DFT results

According to HSE06@PBE, a 2D sheet of orthorhombic TlI (1L) has an ionisation energy of 5.7 eV. Experimentally, TlI (Cmcm) has an ionisation energy of 5.6 eV (photoelectric emission).

According to GGA-PBEsol, Ag substituting for Mg in C15 Mg2La (Fd-3m) (1 in 16) has a density of states within about 0.4 eV of the Fermi energy of 0.975 states/eV per atom.

According to LDA, a substitutional Sb impurity at the Si site (next to 1 Co and 3 Ni) in Co2NiSi6 (P-3m1) (substituted fraction x = 1/24) has a density of states within about 0.4 eV of the Fermi energy of 0.228 states/eV per atom.

At the LAK level, a neutral Si-site vacancy (site 2 of 2) in GeSi3O8 (C2) (24-atom simulation cell, with respect to the elemental phases) (remark: doubtful: it includes the strain energy of another functional's geometry) shows a formation energy E_f of 15.9 eV.

According to SevenNet-l3i5+D3(BJ) (machine-learned potential), Bi2SnGeO7 (Imma) has a V/N of 13 Å³/atom.

According to r²SCAN, Al5GaP2As4 (Cm) has an orientationally averaged effective hole mass (harmonic average) of 0.278 m0.

According to vdW-DF-cx, a substitutional Ga impurity at the Sn site (next to 5 S and 1 Se) in SnSSe (P1) (substituted fraction x = 1/8) (remark: doubtful: it includes the strain energy of another functional's geometry) has a substitution energy of 0.6 eV.

At the PBE+U level, the (100) facet of Mg2Ti3O8 (C2/m) (slab thickness = 9.7 Å) shows a CBM depth below vacuum of 2.5 eV.

According to GGA-PBEsol, SiC (C2) has a V/N of 11 Å³/atom. As measured, SiC (27-layer polytype, R3m) has a volume of 10.34 Å³/atom (diffraction).

At the r2SCAN+SOC level, the (100) facet of TaZrCu (I4mm) (slab thickness = 5.8 Å) (remark: doubtful: it includes the strain energy of another functional's geometry) shows a γ_surf of 2.2 J/m².

According to GGA-PBEsol, TaNb3P4 (C2) has a maximum phonon frequency at Γ (simulation cell) of 410.1 cm^-1 and an enthalpy of mixing ΔH_mix from the I41md end members NbP and TaP of -1.102 meV per atom.

At the rev-vdW-DF2 level, C (Fmmm) shows a V/N of 9 Å³/atom. In the lab, C (Fmmm) shows a volume of 8.74 Å³/atom (diffraction).